WC gives CuO (space group P42/mmc) a V/N of 10.7 Å³/atom. Experimentally, CuO (C2/c) has a volume of 10.13 Å³/atom (diffraction).